Y6Pt7Ag (21-30) surface (R-3) / DFT-r2SCAN / surface energy: 1.3 J/m2
Ba3PbN (110) surface (Pm-3m) / DFT-r2SCAN / surface energy: 0.4 J/m2
La3Te3S (02-21) surface (R3c) / DFT-r2SCAN / adsorption energy of whole NH3 in r2SCAN: -0.94 eV
rhombohedral Bi2Te3 (R-3m) / r²SCAN+rVV10 / volume: 35 Å³/atom [experimental value: volume 33.95 Å³/atom (diffraction)]
Li2Pr2Ge3 (Cmcm) / DFT-r2SCAN / formation energy: -0.8 eV/atom
MoIr2 (Pnma) / DFT-r2SCAN / magnetic moment: 0.0 μB/atom
Ta2WAu (Cmme) / DFT-r2SCAN / formation energy: 0.0 eV/atom
MgHf3N4 (Pm-3m) / DFT-r2SCAN / shear modulus: 191 GPa / Young's modulus: 460 GPa